| Formula | Symmetry | Case | measured | Theory | Remark | Result |
|---|---|---|---|---|---|---|
| W2CaBaO8 | I-4, no. 82 | - | - | SCAN | doubtful | effective mass of electrons 2.07 m₀ |
| CoLiO2 | P4/mmm, no. 123 | - | - | DFT-HSE06 | - | total magnetic moment per atom 1.00 μ_B/atom |
| Al2MgCGe | P3m1, no. 156 | +2.4% strain applied along the [0001] axis | - | DFT (LDA) | - | V/N 15.2 A^3/atom |
| BiAsO4 | I-4, no. 82 | - | BiAsO4 (P21/c): volume = 13.35 Å³/atom (diffraction) | DFT-PBEsol | - | V/N 23.7 A^3/atom |
| PtVCSn | P3m1, no. 156 | pressure: 12 GPa | - | TPSS | - | average DOS within approximately ±0.2 eV of the Fermi level 0.566 states/eV per atom |
| alpha-GaAsO4 | P3121 | +2% biaxial strain in the (0001) plane, other dimensions held | - | DFT-PBE | - | energy difference ΔE with respect to the unstrained lattice 1.853 meV per atom; average in-plane stress (σxx + σyy)/2 (tensile > 0) 1.329 GPa |
| Ta3TiC4 | Pmmm | +3% uniaxial strain along [010] | - | PET-MAD-S 1.6 (machine-learned potential) | - | V/N 11.1 A^3/atom |
| D022 NbAl3 | I4/mmm | +1.2% uniaxial strain along [001] | - | SevenNet-0 (machine-learned potential) | - | V/N 16.2 A^3/atom |
| Ni6GaSn | P-6m2 | +2.4% biaxial strain in the (0001) plane | - | DFT-PBE | doubtful | average DOS within approximately ±0.2 eV of the Fermi level 0.795 states/eV per atom |
| HfGeO4 | Cmmm, no. 65 | (001) in-plane biaxial strain of +1.5% | - | SevenNet-l3i5 (machine-learned potential) | - | energy difference ΔE with respect to the unstrained lattice 5.352 meV per atom; average in-plane stress (σxx + σyy)/2 (tensile > 0) 4.978 GPa |
| MnTa2Fe | P4/mmm | - | - | DFT (LDA) | - | V/N 13.5 A^3/atom |
| Zr2ScKO6 | Amm2, no. 38 | pressure: 8 GPa | - | DFT-PBEsol | - | V/N 13.2 A^3/atom |
| Co2Gd3B6 | P63/m, no. 176 | - | - | PBE+U | - | maximum local spin moment 6.910 μ_B |
| V3MnLi2O8 | P63mc, no. 186 | +1.5% shear deformation between [1-100] and [0001] | - | DFT-PBE | - | average nearest-neighbour interatomic distance 1.919 Å; min. O–1NN distance 1.806 Å; first-shell O bond distance (max.) 2.227 Å |
| L12 Au3Ag | - | (001) in-plane biaxial strain of +1% | - | DFT-PBE | - | calculated energy band gap 0.00 eV |
| InAl2Sc3Y2N8 | Pmm2, no. 25 | +5.4% shear deformation between [100] and [010] | - | DFT-r2SCAN | - | directional harmonic mean hole mass ⟨1/mh*⟩⁻¹ 0.450 m₀; energy difference ΔE with respect to the unstrained lattice 16.43 meV per atom; shear stress 8.329 GPa |
| NbF5 | I4/m | - | - | DFT-r2SCAN | doubtful | effective mass of electrons 2.83 m₀ |
| Al3Cu3N2F6 | P-4m2, no. 115 | pressure: 8 GPa | - | DFT-PBE | - | V/N 10.1 A^3/atom |
| Ru2N | I41/amd, no. 141 | - | - | DFT-PBEsol | - | heat of formation 0.39 eV atom⁻¹ |
| NiPtGe | P63/mmc, no. 194 | - | - | SevenNet-l3i5 (machine-learned potential) | - | min. optical phonon freq. at Γ (imag. as negative) -84.99 cm⁻¹ |
| Cd5S2Se2Te | R3m | - | - | PET-OMat-S (machine-learned potential) | without LO-TO splitting | highest-frequency Γ mode without LO–TO splitting 268 cm⁻¹ |
| In2SbBi | P4mm, no. 99 | - | - | PBE+D3(BJ) | - | min. optical phonon freq. at Γ (imag. as negative) 45.52 cm⁻¹ |
| Sc3AlN4 | Cmmm | +0.8% biaxial strain in the (001) plane | - | DFT-PBEsol | without LO-TO splitting | highest-frequency Γ mode without LO–TO splitting 683 cm⁻¹ |
| purple plague (Al2Au) | - | -1% strain applied along the [111] axis | unstrained Al2Au (Fm-3m): volume = 18.00 Å³/atom (diffraction) | PET-OMAD-S (machine-learned potential) | - | V/N 18.0 A^3/atom |